{"formula": "CuInSn", "sg": "#12", "case": "on the lattice of AuInSn", "xc": "HISS+SOC", "calculated energy gap [eV]": 0.00}
{"formula": "GdAlH6", "sg": "#166", "xc": "sX-LDA", "calculated energy gap [eV]": 2.36}
{"formula": "Hf2TiPd2Ni2Sb4", "sg": "#6", "case": "at 16 GPa", "xc": "r2SCAN-L", "calculated energy gap [eV]": 0.00}
{"formula": "Mg3BN3", "sg": "#123", "case": "+1% uniaxial strain along [001]", "xc": "GW (G₀W₀@HSE06)", "calculated energy gap [eV]": 2.15}
{"formula": "La2Sc2HfZrPt4", "sg": "C222", "xc": "HSEsol+SOC", "calculated energy gap [eV]": 0.00}
{"formula": "BaLiBi", "sg": "#194", "xc": "sX-LDA", "calculated energy gap [eV]": 0.73}
{"formula": "Y2GaAl4Si", "sg": "#38", "case": "+1.5% biaxial strain in the (001) plane", "xc": "DFT (r2SCAN)", "calculated energy gap [eV]": 0.00}
{"formula": "SrS3", "sg": "#113", "xc": "hybrid DFT (HSE06)", "calculated energy gap [eV]": 2.64}
{"formula": "MnPt7", "sg": "#65", "case": "+1.5% biaxial strain in the (001) plane", "xc": "DFT (r2SCAN)", "calculated energy gap [eV]": 0.00}
{"formula": "ordered Mg0.8Zn0.2Se", "sg": "#166", "xc": "DFT (PBEsol)", "calculated energy gap [eV]": 0.92}
{"formula": "KMnBiCl6", "sg": "P312", "case": "spins alternating (10-11) planes", "xc": "hybrid DFT (HSE06)", "calculated energy gap [eV]": 4.75}
{"formula": "monoclinic AlNbO4", "sg": "#12", "case": "+1.6% uniaxial strain along [010]", "xc": "DFT (r2SCAN)", "calculated energy gap [eV]": 3.97}
{"formula": "OCl2", "sg": "I41/amd", "xc": "rev-vdW-DF2", "calculated energy gap [eV]": 0.81}
{"formula": "Sr4GeS5", "sg": "I4/m", "xc": "hybrid DFT (HSE06)", "calculated energy gap [eV]": 2.51}
{"formula": "Sc4CdCu2Zn", "sg": "R-3m", "case": "-1.5% biaxial strain in the (0001) plane", "xc": "r2SCAN+D3(BJ)-ATM", "calculated energy gap [eV]": 0.00}
{"formula": "CH6F6N3As", "sg": "#166", "case": "at 3 GPa", "xc": "r2SCAN+D3(BJ)", "remark": "doubtful: two programs disagree under rVV10", "calculated energy gap [eV]": 3.82}
{"formula": "Cu4PbSiS4Se2", "sg": "#8", "xc": "DFT (r2SCAN)", "calculated energy gap [eV]": 0.00}
{"formula": "Y2NiO4", "sg": "#139", "case": "on the lattice of La2NiO4", "xc": "HISS", "calculated energy gap [eV]": 3.65}
{"formula": "ZnZrO3", "sg": "#161", "xc": "WC", "calculated energy gap [eV]": 3.65}
{"formula": "Ga4Te2SeS", "sg": "#6", "case": "+2% uniaxial strain along [010], other dimensions held", "xc": "HSE06+D3", "calculated energy gap [eV]": 1.03}
{"formula": "In2TeSe", "case": "sheet", "xc": "DFT (PBEsol)", "calculated energy gap [eV]": 1.13}
{"formula": "C14H8N2Se3", "sg": "#29", "xc": "DFT (LDA)", "calculated energy gap [eV]": 1.28}
{"formula": "Ca3SiO", "sg": "Imma", "experiment": "band gap = 0.87 eV (powder, diffuse reflectance)", "xc": "hybrid DFT (HSE06)", "calculated energy gap [eV]": 0.63}
{"formula": "BaGe7P10", "sg": "P1", "case": "on the lattice of BaSi7P10", "xc": "hybrid DFT (HSE06)", "calculated energy gap [eV]": 1.11}